{"compound": "VCrPt6", "space_group": "P4/mmm", "method": "r2SCAN", "heat of formation [eV atom⁻¹]": -0.45}
{"compound": "ε-iron monosilicide", "space_group": "P213", "system": "ε_[110] = +1.5%, uniaxial", "method": "HSE06", "computed VBM–CBM gap [eV]": 1.45, "lab value": "unstrained FeSi (cubic, P213): band gap = 0.06 eV (single crystal, electrical resistivity)"}
{"compound": "LaPtGa2", "space_group": "Cmmm", "method": "r2SCAN", "cell length a [Å]": 4.300, "cell parameter along the b axis [Å]": 18.35, "c [Å]": 4.317, "volumetric mass density [g/cc]": 9.229, "average nearest-neighbour interatomic distance [Å]": 2.709, "shortest Pt–neighbor distance in the first coordination shell [Å]": 2.489}
{"compound": "Ca2LaInS4", "space_group": "P2/m", "system": "(001)-plane biaxial strain: -2.4%", "method": "r2SCAN", "maximum distance from In to its first-shell neighbors [Å]": 3.062, "εzz (z normal to the (001) plane) [%]": 2.244}
{"compound": "TaIr3", "space_group": "I4/mmm", "method": "HSE06", "electronic DOS in a window of about ±0.2 eV centered on the Fermi energy [states/eV per atom]": 0.401, "shear modulus (VRH average) [GPa]": 226.1, "Hill-averaged Young's modulus [GPa]": 560.6, "elastic stiffness constant C11 [GPa]": 573.5, "elastic stiffness constant C12 [GPa]": 263.8, "elastic stiffness constant C13 [GPa]": 235.1}
{"compound": "VW3S7Te", "space_group": "P3m1", "method": "rVV10", "lowest ω_opt(Γ) (< 0 if imaginary) [cm-1]": 14.99}
{"compound": "Pt4ZrSTe9", "space_group": "Cm", "method": "optB88-vdW", "computed VBM–CBM gap [eV]": 0.00}
{"compound": "WCrPt2", "space_group": "Cmmm", "method": "rSCAN", "remark": "not the ground state", "electronic DOS in a window of about ±0.2 eV centered on the Fermi energy [states/eV per atom]": 0.827, "average Fermi velocity [10⁵ m/s]": 3.444, "spin polarization P close to the Fermi level [%]": 32.37, "largest single-site spin moment (m_max) [μB]": 3.114}
{"compound": "Cs4ZnCdSb2H2", "space_group": "Pm", "system": "-0.5% uniaxial strain along [001]", "method": "PBEsol0", "computed lowest direct bandgap [eV]": 2.557}
{"compound": "CoCuAs", "space_group": "P4/nmm", "method": "SCAN", "electronic DOS in a window of about ±0.2 eV centered on the Fermi energy [states/eV per atom]": 0.631, "spin polarization P close to the Fermi level [%]": 33.85, "largest single-site spin moment (m_max) [μB]": 0.491}
{"compound": "Ba2HfO4", "space_group": "I4/mmm", "method": "PBEsol", "shear modulus (VRH average) [GPa]": 62.70, "Hill-averaged Young's modulus [GPa]": 160.8, "elastic stiffness constant C11 [GPa]": 251.3, "elastic stiffness constant C12 [GPa]": 59.33, "elastic stiffness constant C13 [GPa]": 70.58}
{"compound": "Sc2TiPd", "space_group": "P4/mmm", "method": "r2SCAN", "bulk modulus B [GPa]": 94}